Compound  Space group  Case  Method  Remark  Result  observed
trigonal C<sub>2</sub>K<sub>2</sub>Pd  P-3m1  on the lattice of Rb2PdC2  PBEsol  without LO-TO splitting  highest-frequency Γ mode without LO–TO splitting 1806 1/cm  unstrained C2K2Pd (P-3m1): highest zone-centre phonon = 1850 cm⁻¹ (powder, Raman)
cubic PPt<sub>2</sub>  Fm-3m  -  r²SCAN  -  formation energy -0.24 eV atom⁻¹  -
trigonal InNiSbZn  P3m1  +1% biaxial strain in the (0001) plane  SevenNet-l3i5 (machine-learned potential)  -  elastic strain energy 1.483 meV per atom; ⟨σ<sub>∥</sub>⟩ (tension positive) 1.178 GPa  -
tetragonal C<sub>2</sub>TaTi  P4/mmm  -  SevenNet-0 (machine-learned potential)  -  compression modulus 281 GPa  -
rhombohedral Ca<sub>3</sub>O<sub>6</sub>W  R-3  -1% biaxial strain in the (0001) plane  HSE06@PBE  -  calculated E<sub>g</sub>^dir 5.263 eV  -
BiITe  -  2D sheet, +1.5% biaxial strain in its plane  LDA  -  frequency of the lowest Γ-point optical mode (negative values denote imaginary frequencies) 71.45 1/cm  -
SSn  -  2D sheet, +1.5% biaxial strain in its plane  r²SCAN  doubtful: it relaxed to a cell whose proportions differ from the given one's by over 8%  frequency of the lowest Γ-point optical mode (negative values denote imaginary frequencies) 64.53 1/cm  -
tetragonal ordered AlP<sub>0.4</sub>As<sub>0.6</sub>  I-4m2  +2% uniaxial strain along [100]  GFN1-xTB (tight binding)  -  volume 21.7 A^3/atom  -